Simulation summary

* Te (C2): DFT (PBEsol) volume 32 Å³ per atom; vs expt.: Te (P3121): volume 33.94 Å³/atom (diffraction)